Computed values

InGa3O6 in R32
functional: DFT (PBEsol)
E_f: -1.86 eV/atom

trigonal ordered Sn0.125Si0.875C in P3m1
functional: MACE-MPA-0 (machine-learned potential)
E_f: -0.09 eV/atom

rhombohedral ordered Ga0.4Al0.6Sb0.8As0.2 in R3m
functional: DFT (PBE)
E_f: -0.19 eV/atom

trigonal ordered CdSe0.75Te0.25 in P3m1
functional: SevenNet-0 (machine-learned potential)
E_f: -0.58 eV/atom

orthorhombic LiNbO3 in Amm2
functional: DFT (PBEsol)
E_f: -2.58 eV/atom
experiment: LiNbO3 (hexagonal, R3c): formation enthalpy -1365.2 kJ/mol (298 K)

tetragonal ordered CdHf0.5Zr0.5O3 in P4/mmm
functional: DFT (PBE)
remark: doubtful: it includes the strain energy of another functional's geometry
E_f: -2.33 eV/atom

fluorite-type TiH2
functional: DFT (PBEsol)
E_f: -0.59 eV/atom
experiment: formation enthalpy -0.4987 eV/atom (powder, experimental value quoted from a compilation)

rhombohedral ordered Na0.5Li0.5TaSe3 in R32
functional: BLYP
E_f: -0.83 eV/atom